Q: What does PBE+D3(BJ) give for monoclinic SnGeSe4 (P2/m) (-3% (100) biaxial strain)?
A: The lattice constant a is 6.115 Å, the lattice constant b is 3.611 Å, the lattice constant c is 6.273 Å, the density is 6.081 g/cm³, the mean distance to the nearest neighbour is 2.589 Å and the shortest distance from Ge to its first shell of neighbours is 2.573 Å.

Q: What does GGA-PBEsol give for orthorhombic GeSi2O6 (C222) (under uniaxial strain of +1% in the [100] direction)?
A: The volume is 14.7 Å³/atom.

In the lab, unstrained AlOCl (Pmmn) shows a volume of 16.71 Å³/atom (diffraction).
Task: estimate the r2SCAN+rVV10 result for AlOCl (Pmmn) (-2% uniaxial strain along [100]).
Answer: volume 14.5 Å³/atom

Q: What does GGA-PBEsol give for monoclinic tin tungsten oxide SnWO5 (Pm) (-1.5% (001) biaxial strain)?
A: The longest distance from Sn to its first shell of neighbours is 2.175 Å and the strain normal to the (001) plane is 0.450 %.

Task: estimate the GGA-PBE result for Cd2Bi (P63/mmc).
Answer: formation energy 0.11 eV/atom

Task: estimate the GGA-PBE result for monoclinic Mg2Cd6S3Se5 (Cm) (+2% biaxial strain parallel to (001), zero out-of-plane strain).
Answer: hole mass (harmonic mean over directions) 0.347 m_e, energy relative to the unstrained cell 6.326 meV/atom and mean in-plane stress, positive in tension 1.971 GPa

Q: What does SevenNet-0+D3(BJ) (machine-learned potential) give for cubic SrHfO3 (Pm-3m) (at 6 GPa)?
A: The volume is 13.5 Å³/atom.

Q: What does r2SCAN+rVV10 give for tetragonal strontium titanium oxide SrTi3O6 (P4/mmm)?
A: The density of states at the Fermi level is 0.149 states/eV per atom, the spin polarisation near the Fermi level is 79.30 % and the largest spin moment on one atom is 1.609 μB.